Calculated properties

| Crystal | Symmetry | Case | Method | Remark | Result | observed |
|---|---|---|---|---|---|---|
| cesium hexafluoroantimonate (CsSbF6) | No. 148 | - | DFT-PBEsol | doubtful | lowest zone-center optical phonon frequency (negative if imaginary) 60.71 cm⁻¹ | - |
| ordered Mg0.625Hg0.375 | No. 193 | - | DFT-PBE | - | volume per atom 22.2 Å^3/atom | volume = 21.90 Å³/atom (diffraction) |
| Mo1 Nb1 Re1 S8 W1 | No. 25 | biaxially strained by +2% in the (010) plane | r2SCAN+D3(BJ) | - | volume per atom 18.6 Å^3/atom | - |
| beryllium cadmium zinc sulfide (BeCd4Zn3S8) | No. 6 | - | MACE-MPA-0+D3(BJ) (machine-learned potential) | - | G_VRH 22.09 GPa; aggregate Young's modulus Y (VRH) 59.64 GPa | - |
| cadmium mercury zinc sulfide (CdHgZnS3) | No. 44 | - | PW91 | doubtful: it includes the strain energy of another functional's geometry | formation energy per atom -0.52 eV atom⁻¹ | - |
| indium vanadium selenide (InVSe4) | No. 10 | applied [001]–[010] shear of +3% | DFT (LDA) | - | net magnetic moment μ 0.00 Bohr magnetons per atom | - |
| Al3As2Sb | P3m1 | +1% biaxial strain in the (0001) plane | DFT-r2SCAN | - | computed E_g 0.73 eV | - |
| cadmium zinc selenide (Cd2ZnSe3) | No. 44 | - | DFT (LDA) | - | volume per atom 25.5 Å^3/atom | - |
| Mo1 S1 Te1 | - | freestanding sheet | HSE06@PBE | - | computed E_g 1.61 eV | - |
| Au1 Bi1 S1 Se1 | No. 160 | - | PBE+D3(BJ) | - | formation energy per atom -0.02 eV atom⁻¹ | - |
| magnesium hafnate (MgHfO3) | No. 99 | same cell size and shape as MgTiO3 | PBEsol0 | - | computed E_g 4.21 eV | - |
| Bi1 S3 Sb1 | No. 5 | biaxially strained by +3% in the (001) plane | HSE06@PBE | - | computed minimum vertical band gap 1.968 eV | - |